First-principles data

Crystal & Space group & System & Method & Remark & Result & measured \\
\hline
cubic Cr3 Ge1 & Pm$\bar{3}$n & -1% uniaxial deformation along [110] & DFT-LDA & - & density of electronic states g(E) within roughly 0.2 eV on either side of the Fermi level 0.736 states/eV per atom & - \\
tetragonal ordered In$_{0.5}$Ga$_{0.5}$Se & P4/mmm & - & DFT-LDA & - & density of electronic states g(E) within roughly 0.2 eV on either side of the Fermi level 0.379 states/eV per atom; average electron speed at the Fermi level 8.252 10⁵ m/s; Hill shear modulus 26.21 GPa; VRH Young's modulus 69.71 GPa; c$_{11}$ 102.5 GPa; c$_{12}$ 59.03 GPa & - \\
tetragonal K1 La1 Mo1 O4 & I4mm & - & GGA-PBE & - & density of electronic states g(E) within roughly 0.2 eV on either side of the Fermi level 0.303 states/eV per atom; spin polarization ratio near the Fermi energy 46.67 %; maximum local spin moment 1.108 Bohr magnetons & - \\
YHF & F-43m & at 4 GPa & optB86b-vdW & - & density of electronic states g(E) within roughly 0.2 eV on either side of the Fermi level 0.396 states/eV per atom; average electron speed at the Fermi level 4.504 10⁵ m/s & - \\
tetragonal Ce1 Ga2 Sb1 Ti2 & P4mm & under an applied pressure of 2 GPa & GGA-PBEsol & - & density of electronic states g(E) within roughly 0.2 eV on either side of the Fermi level 1.579 states/eV per atom; spin polarization ratio near the Fermi energy 42.11 %; maximum local spin moment 0.573 Bohr magnetons & - \\
beta-TiBr3 & P63/mcm & - & GGA-PBE & doubtful & density of electronic states g(E) within roughly 0.2 eV on either side of the Fermi level 0.634 states/eV per atom; spin polarization ratio near the Fermi energy 63.86 % & - \\
rhombohedral C1 Hf1 N1 Zr1 & R3m & under biaxial strain of -1.5% in the (0001) plane & GGA-PBE & - & density of electronic states g(E) within roughly 0.2 eV on either side of the Fermi level 0.237 states/eV per atom; average electron speed at the Fermi level 8.615 10⁵ m/s & - \\
orthorhombic Li1 S2 Sb1 & Pmmm & - & revTPSS & - & density of electronic states g(E) within roughly 0.2 eV on either side of the Fermi level 0.344 states/eV per atom; average electron speed at the Fermi level 5.360 10⁵ m/s & - \\
rock-salt zirconium carbide & Fm$\bar{3}$m & - & GGA-PBE & - & density of electronic states g(E) within roughly 0.2 eV on either side of the Fermi level 0.153 states/eV per atom; average electron speed at the Fermi level 5.573 10⁵ m/s; Hill shear modulus 161.8 GPa; VRH Young's modulus 390.8 GPa; c$_{11}$ 461.1 GPa; c$_{12}$ 103.9 GPa & shear modulus 163.5 GPa (isotropic average), Young's modulus 410 GPa (cubic), C11 470 GPa (roughly, at room temperature, from phonon dispersion curves), C12 98.7 GPa (rock salt, single crystal) \\
tetragonal Ca1 Fe1 O2 & P4/mmm & - & GGA-PBEsol & - & density of electronic states g(E) within roughly 0.2 eV on either side of the Fermi level 0.453 states/eV per atom; average electron speed at the Fermi level 3.599 10⁵ m/s; spin polarization ratio near the Fermi energy -62.17 %; maximum local spin moment 2.843 Bohr magnetons & - \\
tetragonal Cl4 Cu1 Hg1 & P$\bar{4}$m2 & - & PBEsol+D3(BJ) & doubtful & density of electronic states g(E) within roughly 0.2 eV on either side of the Fermi level 0.405 states/eV per atom; spin polarization ratio near the Fermi energy -42.02 % & - \\
hexagonal B1 Ni6 Si2 & P$\bar{6}$2m & - & GGA-PBE & - & density of electronic states g(E) within roughly 0.2 eV on either side of the Fermi level 0.441 states/eV per atom & - \\
hexagonal Sc1 Y1 & P$\bar{6}$m2 & +1.5% uniaxial deformation along [0001] & rSCAN & - & density of electronic states g(E) within roughly 0.2 eV on either side of the Fermi level 1.856 states/eV per atom; average electron speed at the Fermi level 2.596 10⁵ m/s & - \\
C54 titanium disilicide & Fddd & - & MS2 & - & density of electronic states g(E) within roughly 0.2 eV on either side of the Fermi level 0.347 states/eV per atom & - \\
vanadium diselenide (VSe$_2$) & - & free-standing 2D crystal, uniaxially strained by +1% along a shortest lattice vector & r²SCAN & not the ground state; doubtful & density of electronic states g(E) within roughly 0.2 eV on either side of the Fermi level 0.405 states/eV per atom; spin polarization ratio near the Fermi energy 24.13 %; maximum local spin moment 1.074 Bohr magnetons & - \\
hexagonal Cd3 In3 Y2 & P$\bar{6}$m2 & - & r²SCAN & - & density of electronic states g(E) within roughly 0.2 eV on either side of the Fermi level 0.492 states/eV per atom & - \\